DFT results

1. diiron arsenide (space group No. 129): r2SCAN, Reuss's bound at 300 K bulk modulus 102 GPa [measured: bulk modulus = 168.6 GPa (high-pressure synchrotron X-ray diffraction)]
2. rock-salt KCl (space group Fm-3m): BEEF-vdW bulk modulus 17 GPa [measured: bulk modulus = 18.1 GPa (sylvite, single crystal, 298 K, adiabatic)]
3. colquiriite lithium calcium aluminum fluoride: r2SCANh bulk modulus 75 GPa
4. cubic europium difluoride: GGA-PBEsol bulk modulus 76 GPa [measured: bulk modulus = 64.4 GPa (fluorite, single crystal, 300 K, adiabatic, from single-crystal constants, ultrasonic pulse)]
5. Mg₃Al₂Si₃O₁₂ (space group No. 230): r2SCAN+D4 bulk modulus 178 GPa [measured: bulk modulus = 176.6 GPa (pyrope, 298 K, adiabatic, Voigt-Reuss-Hill average)]
6. perovskite sodium manganese trifluoride: optB88-vdW bulk modulus 66 GPa
7. zinc-blende ZnS (space group F-43m): HSE06 hybrid DFT bulk modulus 75 GPa [measured: bulk modulus = 77.1 GPa (cubic)]
8. B20 cobalt monosilicide: OFR2 bulk modulus 245 GPa [measured: bulk modulus = 207 GPa]
9. rock-salt HfN (space group Fm-3m): HSEsol bulk modulus 303 GPa [measured: bulk modulus = 260 GPa]
10. monazite-type europium(III) phosphate: RPBE, Reuss's bound, as under hydrostatic pressure bulk modulus 70 GPa [measured: bulk modulus = 127 GPa (polycrystal)]
11. cubic Laves phase yttrium dialuminide: r2SCANh bulk modulus 87 GPa [measured: bulk modulus = 80 GPa]
12. BaZnF4 (space group Cmc21): AM05, Reuss's bound, as under hydrostatic pressure bulk modulus 55 GPa
13. rock-salt strontia: r2SCAN+D4 bulk modulus 95 GPa [measured: bulk modulus = 86.16 GPa (rock salt, single crystal, 298 K, isothermal, ultrasonic pulse)]
14. hawleyite (cadmium sulphide): rev-vdW-DF2 bulk modulus 57 GPa [measured: CdS (wurtzite, P63mc): bulk modulus = 62 GPa (298 K)]
15. spinel zinc gallate (space group No. 227): vdW-DF3-opt2 bulk modulus 178 GPa [measured: bulk modulus = 233 GPa (spinel)]
16. NaSi₃BO₈ (space group No. 2): GGA-PBE bulk modulus 68 GPa [measured: bulk modulus = 69.8 GPa (triclinic feldspar, B ordered in T1o, single crystal, 300 K, high-pressure single-crystal X-ray diffraction)]
17. rock-salt europium(II) oxide: BEEF-vdW bulk modulus 90 GPa [measured: bulk modulus = 110 GPa (298 K)]
18. C11b molybdenum disilicide: revPBE+D3 bulk modulus 235 GPa [measured: bulk modulus = 188.7 GPa (tetragonal, 298 K, sample density 5.966 g/cm3, about 95% dense)]
19. LaRu₄Sb₁₂ (space group No. 204): RPBE bulk modulus 88 GPa [measured: bulk modulus = 98 GPa (filled skutterudite)]
20. zirconium germanate (space group No. 88): revTPSS bulk modulus 221 GPa [measured: bulk modulus = 238 GPa (high-pressure angle-dispersive powder X-ray diffraction)]
21. double hexagonal close-packed lanthanum: revTPSS bulk modulus 26 GPa [measured: bulk modulus = 24.3 GPa (298 K, isothermal)]
22. half-Heusler ZrCoSb: revPBE bulk modulus 130 GPa [measured: bulk modulus = 135 GPa]
23. cubic perovskite barium tin oxide: DFT-LDA bulk modulus 166 GPa [measured: bulk modulus = 145.87 GPa (cubic, ceramic, 298 K, about 95% dense, derived from measured E and G)]
24. fcc aluminum: LAK bulk modulus 97 GPa [measured: bulk modulus = 72.2 GPa (fcc, 298 K)]